DFT results

Formula & Space group & System & experiment & Method & Remark & Result \\
\hline
lanthanum ruthenium platinum silicide (LaRuPtSi$_{2}$) & P4/nmm, #129 & - & - & r²SCAN & - & bulk modulus B$_{0}$ 151 GPa \\
antiperovskite Cu$_{4}$N & - & - & - & r²SCAN & - & mean density of states in a window of roughly ±0.2 eV centred on E$_{F}$ 0.333 states/eV per atom; arithmetic mean of the Voigt and Reuss shear moduli 55.59 GPa; isotropic Young's modulus in the Voigt–Reuss–Hill (VRH) scheme 149.3 GPa; elastic stiffness coefficient c$_{11}$ 270.1 GPa; elastic stiffness coefficient c$_{12}$ 103.3 GPa; elastic stiffness coefficient c$_{44}$ 42.14 GPa \\
Rh-Co-Ni compound RhCo$_{2}$Ni & Pmm2, #25 & - & - & MACE-MPA-0 (machine-learned potential) & without LO-TO splitting & highest optical phonon frequency at Γ 252 cm-1 \\
Pt-Au compound Pt$_{2}$Au$_{3}$ & R$\bar{3}$m, #166 & P = 2 GPa & - & rMS-RPBEl & - & calculated bandgap energy 0.00 eV \\
MnPdSeS3 & Cm & - & - & r²SCAN+rVV10 & - & largest local magnetic moment (spin contribution) 3.110 μB \\
Ta-Au compound TaAu$_{2}$ & Immm, #71 & - & - & PET-OMat-S (machine-learned potential) & - & bulk modulus B$_{0}$ 187 GPa \\
carbon dioxide-III & Cmce, #64 & P = 4 GPa & - & BEEF-vdW & - & average electron effective mass 0.77 mₑ \\
Ca-La-Ir-Zn compound CaLaIrZn & Amm2, #38 & uniaxial strain ∥ [001]: -2.25%, transverse dimensions constant & - & PET-OMat-S (machine-learned potential) & - & energy relative to the unstrained structure 3.106 meV atom⁻¹; σ$_{uniaxial}$ (tensile > 0) -1.855 GPa \\
cesium indium chromium bromide (Cs$_{2}$InCrBr$_{6}$) & Fm$\bar{3}$m, #225 & - & - & GGA-PBEsol & not the ground state; without LO-TO splitting & highest optical phonon frequency at Γ 236 cm-1 \\
C$_{20}$H$_{18}$ & C2, #5 & - & volume = 9.16 Å³/atom (130 K, diffraction) & SevenNet-0+D3(BJ) (machine-learned potential) & - & volume 8.6 Å³/atom \\
Na2ZnSiS4 & Pc & - & - & r²SCAN & - & volume 22.2 Å³/atom \\
zirconium platinum antimonide (Zr$_{3}$Pt$_{4}$Sb$_{4}$) & I$\bar{4}$2m, #121 & - & - & r²SCAN+D3(BJ) & - & lowest q = 0 optical phonon frequency ν$_{opt}$ (minus sign if imaginary) 92.35 cm-1; average high-frequency dielectric constant 15.59; long-wavelength refractive index n$_{∞}$ averaged over polarisation directions 3.948 \\
Mo-Co compound Mo$_{2}$Co & I4/mcm, #140 & -0.75% axial strain in the [110] direction & - & HSE & - & calculated bandgap energy 0.00 eV \\
magnesium chromium sulfide (MgCr$_{5}$S$_{8}$) & F$\bar{4}$3m, #216 & - & - & DFT-LDA & - & mean density of states in a window of roughly ±0.4 eV centred on E$_{F}$ 0.451 states/eV per atom; spin polarization around the Fermi energy 44.69 %; largest local magnetic moment (spin contribution) 3.334 μB \\
barium silver tin phosphide (Ba$_{2}$Ag$_{4}$Sn$_{3}$P) & P$\bar{4}$m2, #115 & +1.5% [110]/[001] shear strain & - & r²SCAN & - & avg. NN distance r$_{NN}$ 2.931 Å; shortest Ag–neighbor distance in the first coordination shell 2.739 Å; maximum first-shell bond length around silver 2.805 Å \\
LiMn3Zn2O8 & C2/c & - & - & PBE+U & - & net spin moment 0.71 Bohr magnetons per atom \\